formula  symmetry  case  observed  functional  remark  volume [Å3/atom]
intermetallic Ru₃AlCo₃  R3m  -2.4% uniaxial deformation along [0001]  -  SevenNet-0 (machine-learned potential)  not the ground state  12.5
As1 Ba2 F2 Sb1 Zn2  P4mm  -  -  PET-MAD-S 1.6 (machine-learned potential)  -  22.8
barium strontium iridium oxide BaSrIrO₄  Cmmm  -  -  DFT-PBEsol  -  14.4
In3GaNAs3  R3m  -  -  MACE-MPA-0 (machine-learned potential)  -  25.0
gold bismuth telluride AuBiTe  C2/c  biaxial ε_∥ = +1.6%, (001) plane  -  PET-MAD-S 1.6+D3(BJ) (machine-learned potential)  doubtful: it relaxed to a cell whose proportions differ from the given one's by over 8%  28.1
ordered SnSe₀.₇₅Te₀.₂₅  Cmmm  biaxial ε_∥ = -2.4%, (010) plane  -  DFT-PBEsol  -  26.2
intermetallic Tl₈Al  I4/mmm  -  -  DFT-HSE06  -  29.0
ordered Fe₂CoSi₀.₂₅Ge₀.₇₅  P-43m  -  -  DFT-HSE06  doubtful  12.1
C₂₀H₁₀N₂  P-1  under 4.5 GPa  C20H10N2 (P-1) at ambient pressure: volume = 10.24 Å³/atom (100 K, diffraction)  r2SCAN+D4  -  8.3
CdPo (cadmium polonide)  F-43m  -  volume = 37.01 Å³/atom (diffraction)  optB88-vdW  -  40.3
Ba1 Mn1 O6 Sr1 Zr1  F-43m  FM configuration  -  DFT-r2SCAN  -  12.8
C₆H₃F₅O₃Se  P-1  under 0.5 GPa  -  HSE06+D3(BJ)  -  11.3
Al3P2As  P3m1  at 4 GPa  -  PET-MAD-S 1.6 (machine-learned potential)  -  20.3
C₁₂H₂₄N₂S₂  P-1  -  -  HSE06+D3  -  8.9
intermetallic IrNiCu₂  C2/m  biaxial ε_∥ = +2%, (100) plane  -  PET-OMat-S (machine-learned potential)  -  12.6
C₂H₁₂N₁₂O₄  C2/c  under 2 GPa  C2H12N12O4 (C2/c) at ambient pressure: volume = 9.21 Å³/atom (173 K, diffraction)  HSE06+D3  -  8.5